Simulation summary

According to r²SCAN, AlBe6CuLi in #156 has a formation energy of -0.07 eV per atom. According to r2SCAN, with independent particles, Ag2O9Pd3 in #65 (gap: HSE06, wavelength: 365, period: 100, width: 30, height: 150) has a film refractive index at 365 nm of 2.55 and a film extinction coefficient at 365 nm of 2.10. According to r2SCAN+rVV10, DyNaS2 in #166 has a cell volume per atom of 22.2 Å³ per atom. At the HSE06+D3 level, HfNbN3 in R-3 shows a cell volume per atom of 11.7 Å³ per atom. According to r²SCAN, Al3Hf2Ir(10-1) surface in #11 has a surface energy γ of 1.70 J/m². At the PBEsol, with HSE06's band energies level, AsB2P in #122 (carriers: electrons) shows a μ_e (best axis, full e–ph matrix elements) of 2800 cm²/Vs, a μ_e ⊥ c (tetragonal, trigonal or hexagonal) of 2800 cm²/Vs, an n-type weighted mobility of 1100 cm²/Vs, an electron transport lifetime τ_tr of 360 fs, a magnitude of the Seebeck coefficient at an electron concentration of 10¹⁸ cm⁻³ in that model of 390 μV K⁻¹ and an n-type density-of-states effective mass from HSE06 bands of 0.66 m₀. At the r²SCAN level, AlC2P in #115 shows a compression modulus of 210 GPa. At the HSE06 level, Gd3Y13O24 in P1 shows a computed band gap of 5.52 eV. According to r²SCAN, Si2W in #180 (no spin) has a cell volume per atom of 13.4 Å³ per atom. Experiment gives Si2W (I4/mmm) a volume of 13.48 Å³/atom (diffraction). According to r²SCAN, Ba2GaO5Y(101) surface in #14 has a surface energy γ of 1.19 J/m². According to HSE06, BaNb2O6 in Pbam has a computed band gap of 4.13 eV. Experiment gives BaNb2O6 (C2221) a band gap of 3.84 eV (powder, diffuse reflectance). According to r2SCAN+rVV10, CsGaHgS3 in #15 has a cell volume per atom of 27.2 Å³ per atom. At the LDA level, BaLaO6ScZr in #11 shows a cell volume per atom of 13.5 Å³ per atom. At the r²SCAN level, the (010) surface of RbIrNbO6 in P2 shows a surface energy γ of 0.85 J/m². According to r2SCAN+rVV10, IrNaSe2 in #166 has a magnetic moment per atom of 0.00 μB per atom. According to r²SCAN, LaSi2 in P42/mmc has a shear modulus of 37 GPa and a Young's modulus E of 97 GPa.